First-principles data

Heusler TaCo2Al by PBEsol+SOC -> density of states within about 0.2 eV of the Fermi energy 0.476 states/eV per atom, highest spin magnetic moment among all atomic sites 0.962 μ_B, largest magnitude of the atomic orbital moment μL 0.054 μ_B; vs expt.: ordered moment 0.75 μB (for Co)
MnGeBr4 [C2/m] by LDA+U -> highest spin magnetic moment among all atomic sites 4.566 μ_B